Formula; Symmetry; Functional; Volume per atom [A^3/atom]; observed
Sc2Rh4CdAl; P4/mmm, no. 123; rev-vdW-DF2; 15.7; -
SbRuO3; Pm-3m, no. 221; r2SCAN meta-GGA; 12.2; -
Hf6Ga2C; P4/mmm, no. 123; BEEF-vdW; 18.8; -
CaAgSb; Pnma, no. 62; PET-OMAD-S (machine-learned potential); 24.0; volume 24.75 Å³/atom (diffraction)